DFT results

We ran PBE on chalcopyrite AgInSe2 (I-42d, no. 122) and found that its volume is 29.0 Å³/atom. Experiment gives it a volume of 27.00 Å³/atom (diffraction).
We ran PBE on CoPt3Ge4 (Pm, no. 6) (+0.8% biaxial strain in the (010) plane) and found that its computed band gap is 0.00 eV.
When Ga3PAsSb (Imm2) (on the lattice of Al3PAsSb) is calculated with HSE06, the computed band gap is 1.01 eV.
We ran PET-OMat-S (machine-learned potential) on Ru2RhNiAl4 (R-3m, no. 166) and found that its elastic constant C44 is 104.2 GPa, its Poisson's ratio (Hill average) is 0.255, its longitudinal speed of sound in a polycrystal is 6.672 km/s, its transverse speed of sound in a polycrystal is 3.826 km/s and its elastic Debye temperature is 536.5 K.
When W3MoSe4Te4 (Pmm2, no. 25) (+3% biaxial strain in the (010) plane) is calculated with PBE+D3(BJ), the volume is 23.2 Å³/atom.
We ran PBE on CsYV2O6 (P4/mmm, no. 123) and found that its volume is 12.0 Å³/atom.
When BiSbS3 (R3m, no. 160) is calculated with PBE+D3(BJ), the shear modulus (Hill average) is 24.57 GPa, the Young's modulus (Hill average) is 60.55 GPa, the elastic constant C11 is 97.31 GPa, the elastic constant C12 is 27.50 GPa and the elastic constant C13 is 20.86 GPa.
We ran r2SCAN on Ti2NbN3 (I4/mmm, no. 139) (+2.25% biaxial strain in the (001) plane, other dimensions held) and found that its mean distance to the nearest neighbour is 2.117 Å, its shortest distance from Nb to its first shell of neighbours is 2.184 Å and its longest distance from Nb to its first shell of neighbours is 2.203 Å.
When BaPbSn2O6 (I4mm, no. 107) is calculated with PBEsol (remark: doubtful), the hole mass (harmonic mean over directions) is 1.184 m_e.
When TiNbCo4 (F-43m, no. 216) is calculated with PBE, the magnetic moment is 0.22 μB/atom.
When PbGe5C2 (P3m1) (at 1 GPa) is calculated with GFN1-xTB (tight binding), the computed band gap is 0.00 eV.
We ran PBE on In2PAs (P-4m2, no. 115) (+3% shear strain between [110] and [001]) and found that its energy relative to the unstrained cell is 2.696 meV/atom and its shear stress is 1.058 GPa.